Computed values

compound  space group  functional  result  expt.
orthorhombic magnesium silicon nitride  No. 33  first-order quasi-harmonic phonons in HSE06 (with r²SCAN's k-mesh correction)  quasi-harmonic atomic volume at 300 K (HSE06) 10.68 A^3/atom; fraction of the positive contribution to thermal expansion canceled by modes with negative Grüneisen parameters at 300 K (HSE06) 2 %; lattice thermal expansion coefficient (1/a)(da/dT) at 300 K using HSE06 2.5 ×10⁻⁶ K⁻¹; HSE06 αb at 300 K 6.1 ×10⁻⁶ K⁻¹; HSE06 αc at 300 K 2.9 ×10⁻⁶ K⁻¹; lowest principal CTE at 300 K (HSE06) 2.5 ×10⁻⁶ K⁻¹  linear thermal expansion coefficient 3.82 10⁻⁶/K (polycrystal, 300 K), linear thermal expansion coefficient 4 10⁻⁶/K (along c, 300 K, neutron powder diffraction)
Mg₄B₆O₁₂S  No. 217  first-order quasi-harmonic phonons in HSE06 (with r²SCAN's k-mesh correction)  quasi-harmonic atomic volume at 300 K (HSE06) 9.93 A^3/atom; fraction of the positive contribution to thermal expansion canceled by modes with negative Grüneisen parameters at 300 K (HSE06) 20 %; lattice thermal expansion coefficient (1/a)(da/dT) at 300 K using HSE06 2.7 ×10⁻⁶ K⁻¹; HSE06 αb at 300 K 2.7 ×10⁻⁶ K⁻¹; HSE06 αc at 300 K 2.7 ×10⁻⁶ K⁻¹; lowest principal CTE at 300 K (HSE06) 2.7 ×10⁻⁶ K⁻¹  -
YScSiO₅  No. 15  first-order quasi-harmonic phonons in HSE06 (with r²SCAN's k-mesh correction)  quasi-harmonic atomic volume at 300 K (HSE06) 12.55 A^3/atom; fraction of the positive contribution to thermal expansion canceled by modes with negative Grüneisen parameters at 300 K (HSE06) 7 %  -
delafossite CuGaO2  R-3m  first-order quasi-harmonic phonons in HSE06 (with r²SCAN's k-mesh correction)  quasi-harmonic atomic volume at 300 K (HSE06) 11.10 A^3/atom; fraction of the positive contribution to thermal expansion canceled by modes with negative Grüneisen parameters at 300 K (HSE06) 1 %  volume 11.32 Å³/atom (diffraction)
La3Si6N11  P4bm  first-order quasi-harmonic phonons in HSE06 (with r²SCAN's k-mesh correction)  quasi-harmonic atomic volume at 300 K (HSE06) 12.64 A^3/atom; fraction of the positive contribution to thermal expansion canceled by modes with negative Grüneisen parameters at 300 K (HSE06) 4 %  volume 12.59 Å³/atom (293 K, diffraction)
ScGa3S6  P-31c  first-order quasi-harmonic phonons in HSE06 (with r²SCAN's k-mesh correction)  quasi-harmonic atomic volume at 300 K (HSE06) 29.84 A^3/atom; fraction of the positive contribution to thermal expansion canceled by modes with negative Grüneisen parameters at 300 K (HSE06) 0.00 %  -
HfO₂ (hafnia)  No. 61  first-order quasi-harmonic phonons in HSE06 (with r²SCAN's k-mesh correction)  quasi-harmonic atomic volume at 300 K (HSE06) 11.66 A^3/atom; fraction of the positive contribution to thermal expansion canceled by modes with negative Grüneisen parameters at 300 K (HSE06) 2 %  volume 11.04 Å³/atom (diffraction)